DFT results

We ran r2SCAN on RuAs4 in C2/m and found that its calculated band gap is 0.00 eV.

We ran DD-r²SCANH with spin-orbit coupling on yttrium scandium gallium garnet in Ia-3d and found that its calculated band gap is 6.67 eV.

We ran evGW0 on ZrMgN2 in I4_1/amd and found that its calculated band gap is 1.73 eV.

When Zr2PbO6 in P-31m is calculated with B3LYP, the calculated band gap is 2.95 eV.

We ran HSE06 on Al2GeSe in I-42d and found that its calculated band gap is 1.80 eV.

When CdCa2As2 in Cmc2_1 is calculated with evGW0, the calculated band gap is 1.88 eV. Experiment gives it a band gap of 1.0 eV (UV/vis absorption).

We ran HSE06 on Al3AgAs2Te2 in P-4m2 and found that its calculated band gap is 1.56 eV.

When HgGa4P4Se in R3m is calculated with HSE06, the calculated band gap is 1.70 eV.

We ran r2SCAN on RuBaSi in P4/nmm and found that its calculated band gap is 0.00 eV.

We ran HSE06 on Zn4B6O12Se in I-43m and found that its calculated band gap is 6.20 eV. Measurements on it find a band gap of 4.42 eV (optical).

When Mo2CuTmO8 in C2/c is calculated with HSE06 (remark: 4f levels left out), the calculated band gap is 1.35 eV.

When CsICl2 in R-3m is calculated with optB86b-vdW, the calculated band gap is 2.07 eV.

We ran HSE06+D3 on Sb2SiTe4 in R-3m and found that its calculated band gap is 0.00 eV.

We ran DD-RSH-CAM with spin-orbit coupling on BiCsO2 in C2/c and found that its calculated band gap is 4.59 eV.

We ran r2SCAN on Co7Mn2Mg3 in R-3m and found that its calculated band gap is 0.00 eV.

When V2ZnNa2O7 in P-42_1m is calculated with HSE06, the calculated band gap is 4.89 eV.

We ran r²SCAN+rVV10 on La2Ba2Se5 in Cmcm and found that its calculated band gap is 1.77 eV.

When Mg2GeSiN4 in I-4 is calculated with HSE06, the calculated band gap is 4.78 eV.

When CuPt-ordered Ga0.5Al0.5As is calculated with HSEsol, the calculated band gap is 1.73 eV.

When CdTl2GeTe4 in I-42m (start: r²SCAN) is calculated with GW (G0W0@r²SCAN), the calculated band gap is 1.23 eV.

We ran HSE06 on BaLu2Te4 in Pnma and found that its calculated band gap is 1.33 eV.

We ran DD-r²SCANH with spin-orbit coupling on TiY2O5 in Pnma and found that its calculated band gap is 4.47 eV.

We ran r2SCAN on Ti2CuO5 in C2/c and found that its calculated band gap is 1.03 eV.

When Sc2SeS2 in Immm is calculated with HSE06, the calculated band gap is 2.07 eV.